Simulation summary

TaAgS3 (Cmcm, #63) by DFT (r2SCAN) → mean atomic volume 18.6 Å³/atom [observed: volume 18.39 Å³/atom (diffraction)]